First-principles data

Formula & Symmetry & System & experiment & Method & Result \\
\hline
K$_2$Na$_2$V$_2$O$_7$ & P6$_3$/mmc & - & - & r2SCAN & maximum site-projected spin moment 0.000 μB \\
TiCo2Al & P4/mmm & - & - & SevenNet-l3i5 (machine-learned potential) & V/N 12 A^3/atom \\
LiNbO3-type magnesium metasilicate & - & +1.5% uniaxial deformation along [0001] & unstrained MgSiO3 (Pbca): volume = 10.42 Å³/atom (diffraction) & PBE & V/N 9 A^3/atom \\
MgCd$_3$Zn$_2$Te$_6$ & P3m1 & -1% biaxial strain parallel to (0001) & - & PBE0@PBE & calculated lowest direct bandgap 2.424 eV \\
ordered Hf$_{0.2}$Zr$_{0.8}$N & Immm & - & - & SevenNet-0 (machine-learned potential) & V/N 12 A^3/atom \\
Co$_5$Cu$_3$ & P-6m2 & -2.4% biaxial strain parallel to (0001) & - & PBE & lattice parameter a 2.455 Å; c 16.82 Å; D$_{calc}$ 9.181 g/cc; avg. NN distance r$_{NN}$ 2.455 Å; shortest Cu–neighbor distance in the first coordination shell 2.455 Å; maximum first-shell Cu–neighbour separation r$_{max}$ 2.601 Å \\
ordered W$_{0.75}$Mo$_{0.25}$Se$_{0.75}$Te$_{1.25}$ & Pm & +1.6% uniaxial deformation along [010] & - & LDA & V/N 23 A^3/atom \\
AlVO$_4$ (aluminum vanadate) & P-42$_1$m & at 8 GPa & - & PBEsol & lattice parameter a 4.493 Å; c 5.447 Å; D$_{calc}$ 4.286 g/cc; avg. NN distance r$_{NN}$ 1.788 Å; shortest Al–neighbor distance in the first coordination shell 1.789 Å; maximum first-shell Al–neighbour separation r$_{max}$ 1.789 Å \\